Simulation summary

Task: estimate the rSCAN result for Sr4MoWCr2O12 [I4/mmm] (remark: not the ground state; doubtful).
Answer: average volume per atom 12.1 Å³/atom

Task: estimate the PET-MAD-S 1.6+D3(BJ) (machine-learned potential) result for beta-Si3N4 [P63/m] (initial space group P63/m).
Answer: average volume per atom 10.3 Å³/atom
In the lab, it shows a volume of 10.39 Å³/atom (200 K, diffraction).